crystal; space group; case; theory; remark; result; experiment
ordered Zr0.8Ti0.2C; C2/m; Hf_Zr center (site 1 of 2), 1 in 12; r2SCAN; -; "lattice parameter a 5.685 angstrom; length of lattice vector b 3.282 angstrom; c 13.49 angstrom; average bond length at the dopant site (6 nearest neighbors) 2.320 angstrom; change in cell volume per atom -0.311 %"; -
Mg2ScCd; I4/mmm; -; r2SCAN; -; "lattice parameter a 5.000 angstrom; c 13.94 angstrom; volumetric mass density 3.926 g/cc; mean nearest-neighbor separation 3.019 angstrom; average bond length from Mg to its 14 closest atoms 3.262 angstrom"; -
CaCu11Si; P-1; -; LDA; -; electronic density of states near the Fermi level (within about 0.4 eV) 0.316 states/eV per atom; -
ZrVS2Se2; P-3m1; -; LDA; -; "electronic density of states near the Fermi level (within about 0.4 eV) 0.448 states/eV per atom; electron spin polarization in an energy window around EF 57.27 %; largest atomic spin magnetic moment 1.338 Bohr magnetons"; -
(1 1 0)-oriented SmCu2In surface; Fm-3m; 4.7 Å film; PBEsol; not the ground state; electron spin polarization in an energy window around EF 79.77 %; -
(1 1 0)-oriented MgHfNiZn surface; F-43m; 8.9 Å film; PBEsol; -; electronic density of states near the Fermi level (within about 0.2 eV) 0.641 states/eV per atom; -
(0 1 0)-oriented orthorhombic WP surface; -; 9.7 Å film; LDA; -; calculated energy gap 0.00 eV; bulk WP (B31, Pnma): band gap 0 eV (a metal, no gap)
(1 0 0)-oriented KAg2PSe4 surface; I-42m; 13.7 Å film; LDA; -; electron affinity χ 4.15 eV; -
(0 0 1)-oriented NbRuP surface; Pnma; 7.1 Å film; r2SCAN+D3(BJ)-ATM; -; WF 4.08 eV; -
SrInAlTe4; -; slab model of the (100) surface, about 12 Å thick (on the ordered crystal's own axes), with Se for the outermost Te; PBEsol; -; electron affinity χ 4.30 eV; -
triclinic CuWO4; -; -; HSE06; not the ground state; "calculated E_gap (HOMO-LUMO) 2.875 eV; largest atomic spin magnetic moment 0.783 Bohr magnetons"; ordered moment 0.67 μB (triclinic cuproscheelite, for Cu)
HfSSe; C2/c; two-dimensional crystal, 2 layers; r2SCAN+D3(BJ); -; cleavage energy Ecl 0.35 J m-2; -
A-site-ordered perovskite CaCu3Mn4O12; -; neutral Vac_O center, 40-atom cell; PBEsol; -; "electronic density of states near the Fermi level (within about 0.4 eV) 0.222 states/eV per atom; electron spin polarization in an energy window around EF 11.33 %; total magnetic moment per cell 19.94 Bohr magnetons; largest atomic spin magnetic moment 2.620 Bohr magnetons"; -
rock-salt SnSe; Fm-3m; Ti substituting for Sn, 1 in 16; r2SCAN+rVV10; doubtful: the moment doesn't fit the electron count, so bands are partly filled on this k-mesh; calculated E_gap (HOMO-LUMO) 0.000 eV; -
HgZn4STe4; R3m; (11-20) surface, 6.4 Å film; HSE06; -; calculated energy gap 2.33 eV; -
hexagonal ZnTiO3; -; Ni_Zn center, 12.5% Ni; HSE06; -; "lattice parameter a 5.062 angstrom; c 13.89 angstrom; average bond length at the dopant site (6 nearest neighbors) 2.095 angstrom; change in cell volume per atom -0.343 %"; -
Ir2Sc2O7; Fd-3m, #227; Bi substitutional on Ir, 1/8 substitution; r2SCAN; -; "lattice parameter a 9.965 angstrom; average bond length at the dopant site (6 nearest neighbors) 2.300 angstrom; change in cell volume per atom 3.492 %"; -
RhCoCu2Al6; P3m1; -; PBEsol; -; lowest zone-center optical phonon frequency (negative if imaginary) 92.31 1/cm; -
(1 1 0)-oriented Pb3SnSe3Te surface; P4mm; 9.4 Å film; r2SCAN; -; ionization potential 4.18 eV; -
Nb2In; I4/mmm; neutral Vac_In center, 27-atom cell, Nb-rich; SG4; doubtful: it includes the strain energy of another functional's geometry; ΔEf 3.62 eV; -
Sr3Bi2; R-3; Te_Bi center, 16.7% Te; PBEsol; doubtful: two programs disagree under PBEsol; total magnetic moment per cell 0.971 Bohr magnetons; -
SrAg2GeS4; I222; -; evGW0@r2SCAN; -; calculated energy gap 1.51 eV; SrAg2GeS4 (tetragonal Ag2BaGeS4 type, I-42m): band gap 1.73 eV (powder, diffuse reflectance)
ordered In0.625Ga0.375Te0.5Se0.5; Pm; Br_Te center (site 4 of 4), 1 in 8; r2SCAN; doubtful: the moment doesn't fit the electron count, so bands are partly filled on this k-mesh; "total magnetic moment per cell 0.555 Bohr magnetons; largest atomic spin magnetic moment 0.068 Bohr magnetons"; -
SrPtTe; Cmcm; -; PBEsol; -; "modulus of rigidity (Hill average) 27.94 GPa; modulus of elasticity (Hill average) 73.69 GPa; Poisson's ratio from the Hill-averaged bulk and shear moduli 0.319; longitudinal wave velocity of the polycrystalline aggregate 3.450 km s⁻¹; polycrystalline shear wave velocity 1.779 km s⁻¹; θD from elastic constants 200.9 K"; -